Calculated properties

Al8P7As in Cm was studied in PBEsol (remark: doubtful), where its effective mass of electrons equals 0.20 mₑ. In2PAs in P3m1, #156 (P3m1 order with 33% unlike pairs) was studied in r2SCAN+rVV10 (remark: doubtful: it includes the strain energy of another functional's geometry), where its formation energy per atom equals -0.34 eV per atom. GaLuO3 in P63/mmc, #194 was studied in PBEsol, where its volume per atom equals 12.9 A^3/atom. Within PBEsol, a sheet of WSe2 is found to have an E_vac − E_CBM of 3.49 eV. Within PBE, Ba2TiMnO6 in P4/mmm, #123 (remark: not the ground state) is found to have a magnetic moment of 0.30 μB/atom. Within HSE06, Nd2NiO4 in Fmmm, #69 is found to have a largest on-site spin moment of 2.876 μ_B. Experimentally, Nd2NiO4 (P42/ncm) has an ordered moment of 3.2 μB (for Nd, at 1.5 K, by neutron diffraction, on a polycrystal). B2NAs in P-3m1, #164 was studied in rev-vdW-DF2, where its N(E) within ~0.2 eV of E_F equals 0.102 states/eV per atom. Within r2SCAN, AuBO2 in P3m1 is found to have a unit-cell edge length a of 2.728 Å, a unit-cell edge length c of 6.127 Å, a ρ of 10.09 g/cm^3 and a mean nearest-neighbor separation of 1.656 Å. FeCoPt in C2/m, #12 (+3% biaxial strain in the (100) plane) was studied in LDA, where its magnetic moment equals 1.57 μB/atom. Within r2SCAN, cubic perovskite potassium magnesium trifluoride is found to have a formation energy per atom of -3.61 eV per atom. A two-dimensional crystal of ZrSSe was studied in SevenNet-l3i5+D3(BJ) (machine-learned potential), where its wavenumber of the lowest-lying optical phonon at the Brillouin zone centre (negative if imaginary) equals 123.5 cm⁻¹. Within PBE+D3, hcp Au in P63/mmc (+0.8% biaxial strain in the (11-20) plane) is found to have a mean carrier speed at the Fermi energy of 12.41 10⁵ m/s and a mean in-plane stress (negative in compression) of 0.023 GPa.